Calculated properties

| Formula | Symmetry | Case | lab value | Method | Mean atomic volume [A^3/atom] |
|---|---|---|---|---|---|
| Li8PbO6 | No. 148 | -0.8% uniaxial deformation along [0001] | unstrained Li8PbO6 (R-3): volume 9.24 Å³/atom (diffraction) | SevenNet-0+D3(BJ) (machine-learned potential) | 9 |
| WNbO4 | No. 65 | (001) biaxial strain, ε = +3% | - | DFT-PBEsol | 12 |
| InTlSe2 | No. 140 | (001) biaxial strain, ε = -0.75% | unstrained InTlSe2 (I4/mcm): volume 27.77 Å³/atom (diffraction) | DFT (LDA) | 24 |
| In2AlP3 | No. 156 | - | - | DFT (LDA) | 23 |
| GaAlO3 | Cm | -1% biaxial strain in the (001) plane | - | PET-OMAD-S+D3(BJ) (machine-learned potential) | 10 |
| W3MoO12 | No. 75 | -2% uniaxial deformation along [001] | - | DFT-PBEsol | 13 |
| Sr3GaNbO7 | No. 107 | (001) biaxial strain, ε = -2% | - | DFT-PBEsol | 13 |
| gamma′-Fe4C | - | spin-paired calculation | - | DFT-PBE | 10 |
| B3PSb2 | No. 119 | - | - | DFT-PBE | 16 |
| MgSr2TeO6 | P4/mmm | at 4 GPa | - | SevenNet-0 (machine-learned potential) | 13 |
| rock-salt ScS | No. 225 | (111) biaxial strain, ε = +1.5% | unstrained ScS (Fm-3m): volume 17.23 Å³/atom (diffraction) | PET-OMat-S (machine-learned potential) | 18 |
| VReSTe3 | No. 156 | under an applied pressure of 2 GPa | - | r²SCAN+D3(BJ) | 22 |
| ScGe2SbS5 | No. 156 | - | - | DFT (LDA) | 20 |
| Zn5S3Se2 | No. 160 | - | - | r²SCAN+D3(BJ)-ATM | 21 |
| SnTiMoTe6 | Cm | -1% biaxial strain in the (001) plane | - | rev-vdW-DF2 | 27 |
| BaCuSnO4 | I4mm | at 2.5 GPa | - | DFT-PBEsol | 13 |
| CoNiSi4 | No. 166 | (10-10) biaxial strain, ε = +1% | - | GFN1-xTB (tight binding) | 14 |
| AgCuAl4 | No. 123 | - | - | DFT-PBE | 18 |
| Zr2NiZnGe2 | No. 71 | (010) biaxial strain, ε = -0.8% | - | PET-MAD-S 1.6 (machine-learned potential) | 16 |
| HfZrMo4N6 | P312 | +0.5% biaxial strain in the (0001) plane | - | DFT-r2SCAN | 11 |
| cubic Li3Bi | - | - | - | DFT-PBEsol | 18 |
| LiAuSb | No. 215 | - | - | r²SCAN+D3(BJ) | 22 |
| WMoS2Se2 | No. 187 | - | - | DFT (LDA) | 18 |
| TiC | P63mc | - | TiC (Fm-3m): volume 10.13 Å³/atom (diffraction) | MACE-MPA-0 (machine-learned potential) | 12 |